## Ga2Ag2TeSe3 [C2, No. 5]
hybrid DFT (HSE06) results
calculated least direct gap: 1.32 eV
density: 5.64 g/cm³
energy above competing phases: 9 meV/atom

## Yb2MgS4 [Fd-3m]
DFT (r2SCAN) results
volume: 23.8 Å³ per atom
expt.: volume 23.49 Å³/atom (diffraction)

## intermetallic LaPtIn [P-62m, No. 189], gap: HSE06
PBEsol, with independent particles results
thickness for an optical density of 3 at 193 nm: 59 nm
film's refractive index n at 193 nm: 1.08
film's extinction coefficient k at 193 nm: 1.90

## intermetallic Sc2CoIn [P4/mmm, No. 123]
DFT (PBEsol) results
volume: 18.2 Å³ per atom

## radium strontium dysprosium oxide (RaSrDy4O8) [Pmc21, No. 26]
PBE0 results
electronic permittivity: 3.79
lowest optical vibration at Γ: 46 cm⁻¹
highest vibration at Γ, with the longitudinal shift: 640 cm⁻¹

## LaCuOTe (lanthanum copper oxytelluride) [P4/nmm, No. 129]
DD-RSH-CAM with spin-orbit coupling results
calculated excess of the least direct gap over the band gap by DD-RSH-CAM: 0.00 eV

## ZrTeSe [P3m1, No. 156]
HSE06+D3 results
volume: 25.9 Å³ per atom

## strontium iridium gallium silicide (SrIr2GaSi) [P4/nmm, No. 129], (201) surface plane
DFT (r2SCAN) results
surface energy: 1.40 J/m²

## Heusler Co2MnSb [Fm-3m]
DFT (r2SCAN) results
volume: 13.3 Å³ per atom

## strontium aluminum germanide (Sr3Al2Ge2) [Immm, No. 71], (001) surface plane
DFT (r2SCAN) results
work function: 1.82 eV

## magnesium zinc oxide (MgZn7O8) [Cm, No. 8]
DFT (r2SCAN) results
hydrostatic piezoelectric coefficient: 0.4 pC/N
largest piezoelectric shear coefficient: 17.3 pC/N
largest coupling of a shear thickness vibration: 15.9 %

## ZnSiAsP [Cc, No. 9]
HSE06 with spin-orbit coupling where it matters, averaged at 300 K, over all directions results
mean hole mass in HSE06: 0.372 mₑ